Computed values

Formula & Space group & System & experiment & Method & Result \\
\hline
monoclinic Na$_{3}$AlTi$_{2}$O$_{6}$ & C2/m, No. 12 & - & - & DFT-r2SCAN & energy of formation -2.70 eV/atom \\
Ba5(Se3)(HF2)2F6 & P1 & - & - & DFT-HSE06 & calculated band gap 2.28 eV \\
wurtzite BeO & - & - & - & an optimally tuned hybrid (PBE-based) & calculated excess of the least direct gap over the band gap, by the optimally tuned hybrid 0.00 eV; tuned share of exact exchange at short range 36.6 %; spread of the Wannier function that it's tuned on 0.82 Å² \\
orthorhombic PbBr$_{2}$ & - & - & density = 6.66 g/cm³, cohesive energy = 2.4 eV per atom & DFT-r2SCAN & density 6.44 g/cm³; cohesive energy 2.89 eV/atom \\
alpha-Y2Si2O7 & P-1 & - & - & DFT-r2SCAN & net moment 0.00 μB/atom \\
monoclinic BaSrHg$_{2}$O$_{4}$ & C2/m, No. 12 & - & - & DFT-HSE06 & calculated least direct gap 4.03 eV \\
K5NaP2 & P-6m2 & gap: G0W0, wavelength: 589, thickness: 500 & - & r²SCAN+rVV10 with independent particles and G0W0's gap, at long wavelengths & long-wave refractive index by independent particles 2.38; long-wave birefringence by independent particles 0.061 \\
tetragonal Zn$_{2}$SeS & P$\bar{4}$m2, No. 115 & - & - & r²SCAN+rVV10 & net moment 0.00 μB/atom \\
beta-NaFeO2-type MgSnN$_{2}$ & - & - & - & DFT-r2SCAN & density 5.11 g/cm³; energy above competing phases -108 meV/atom \\
monoclinic ScTi$_{2}$Cl$_{6}$ & C2, No. 5 & - & - & r²SCAN+U+rVV10 & energy of formation -1.98 eV/atom \\
trigonal Ni$_{2}$PtO$_{6}$ & P$\bar{3}$1m, No. 162 & - & - & r²SCAN+rVV10 & energy of formation -0.81 eV/atom \\
tetragonal K$_{2}$MgV$_{2}$O$_{7}$ & P4$_{2}$/mnm, No. 136 & - & - & DFT-r2SCAN & density 2.64 g/cm³; energy above competing phases -3 meV/atom; cohesive energy 5.36 eV/atom \\
monoclinic Cu$_{2}$P$_{2}$O$_{7}$ & C2/m, No. 12 & - & - & DFT-PBEsol & net moment 0.00 μB/atom \\
orthorhombic WNiB & Pnma, No. 62 & - & - & DFT-r2SCAN & bulk modulus 336 GPa \\
tetragonal B$_{2}$O$_{3}$ & I$\bar{4}$2d, No. 122 & - & B2O3 (amorphous): density = 1.83 g/cm³ & DFT-HSE06 & calculated least direct gap 7.44 eV; density 1.08 g/cm³ \\
Ti3Ru3Ge2Si & P-62m & - & - & DFT-r2SCAN & energy above competing phases 30 meV/atom; states at Fermi level 0.63 per eV per atom \\
tetragonal MgIr$_{2}$Ga$_{4}$ & P4/mmm, No. 123 & - & - & DFT-r2SCAN & bulk modulus 146 GPa \\
merwinite (Ca$_{3}$MgSi$_{2}$O$_{8}$) & - & - & volume = 11.68 Å³/atom (diffraction) & DFT-HSE06 & volume 11.8 Å³/atom \\
rhombohedral AgPt$_{2}$O$_{4}$ & R$\bar{3}$m, No. 166 & - & - & DFT-r2SCAN & energy of formation -0.42 eV/atom \\
rhombohedral Be$_{2}$(BO$_{3}$)F & R$\bar{3}$c, No. 167 & - & - & DFT-r2SCAN & energy of formation -3.01 eV/atom \\
Ni3Al2F15 & Cm & - & - & r²SCAN+U & density 3.59 g/cm³; energy above competing phases 74 meV/atom \\
orthorhombic LiCoN & Pnma, No. 62 & - & - & DFT-r2SCAN & energy of formation -0.26 eV/atom \\
cubic Mg$_{2}$NiRu$_{3}$Sn$_{2}$ & Pn$\bar{3}$m, No. 224 & - & - & DFT-r2SCAN & largest atomic moment 0.26 μB; magnetisation 0.04 T; size of the spin polarisation at Fermi level 4 %; lead of parallel spins over the best other order 5 meV per magnetic atom \\
monoclinic Be$_{3}$Nb$_{2}$S$_{6}$ & Pm, No. 6 & - & - & DFT-r2SCAN & net moment 0.00 μB/atom \\
orthorhombic UAl$_{4}$ & Imma, No. 74 & - & - & DFT-r2SCAN & volume 19.0 Å³/atom \\
orthorhombic MoPt$_{2}$ & Immm, No. 71 & compare: mixture & volume = 15.06 Å³/atom (diffraction) & RPBE & volume in RPBE 15.62 Å³ per atom; formation energy in RPBE -0.362 eV per atom \\
tetragonal LiAgS & P4$_{2}$/ncm, No. 138 & - & - & DFT-r2SCAN & calculated band gap 2.38 eV \\
RbAu3Tl & Cmcm & - & - & DFT-r2SCAN & density 8.65 g/cm³; energy above competing phases 135 meV/atom; cohesive energy 2.72 eV/atom; states at Fermi level 0.32 per eV per atom \\
cubic PtSbI & F$\bar{4}$3m, No. 216 & - & - & r²SCAN+rVV10 & calculated band gap 0.90 eV \\
tetragonal Li$_{5}$Lu$_{5}$Mg$_{2}$O$_{12}$ & P4$_{2}$/nmc, No. 137 & - & - & r²SCANh & energy of formation -3.13 eV/atom \\
monoclinic MnOsO$_{4}$ & C2/m, No. 12 & - & - & r²SCAN+U & calculated least direct gap 0.61 eV \\
Y3RhTe4 & Amm2 & - & - & r²SCAN+rVV10 & energy of formation -1.46 eV/atom \\